Computed values

Co2NiGa in P4/mmm, on the lattice of Pt2NiGa by r2SCAN -> average nearest-neighbor distance ⟨dNN⟩ 2.661 Å, avg. NN distance at the Co site (12 neighbors) 2.693 Å
Nb2WTa5 in #44 by r2SCAN -> density of states N(E) averaged over approximately EF ± 0.2 eV 1.153 states/eV per atom
antifluorite Mg2Si, under uniaxial strain of +0.8% in the [111] direction by optB88-vdW -> V/N 21.4 A^3/atom [experiment: unstrained Mg2Si (Fm-3m): volume = 21.34 Å³/atom (diffraction)]
Ta6IrRh in #200 by HSE06 -> B0 254 GPa